Simulation summary

We ran LDA on TiTaAl4 (space group P2/m) and found that its atomic volume is 15.3 Å3/atom. When Ga$_{4}$AlIn$_{3}$P$_{8}$ (space group Pm) is calculated with GFN1-xTB (tight binding), the atomic volume is 23.4 Å3/atom. We ran PBE on thortveitite-type In$_{2}$Si$_{2}$O$_{7}$ and found that its atomic volume is 12.4 Å3/atom. As measured, In2Si2O7 (C2/m) has a volume of 11.89 Å³/atom (300 K, diffraction). We ran PBEsol on Ti$_{4}$PdPt$_{3}$SnSi$_{3}$ (space group R3m) and found that its atomic volume is 17.3 Å3/atom. We ran PET-OMat-S (machine-learned potential) on YMnAl (space group P4/nmm) and found that its atomic volume is 20.5 Å3/atom. When BaSrTi$_{2}$O$_{6}$ (space group Fm-3m) is calculated with PET-OMAD-S (machine-learned potential), the atomic volume is 12.2 Å3/atom. We ran PET-OMat-S (machine-learned potential) on PbSi$_{2}$C$_{3}$ (space group Imm2) and found that its atomic volume is 12.7 Å3/atom. When AgAuCu$_{2}$Al$_{8}$ (space group C222) is calculated with PBE, the atomic volume is 16.4 Å3/atom.